DFT results

Q: What does r2SCAN+D4 give for Si₃H(NH₂)NCl₇ [P1]?
A: The volume is 22.2 Å³ per atom.

Measurements on LaCuO2 (R-3m) find a volume of 18.10 Å³/atom (diffraction).
Q: What does r2SCAN meta-GGA give for 3R-LaCuO₂?
A: The volume is 18.1 Å³ per atom.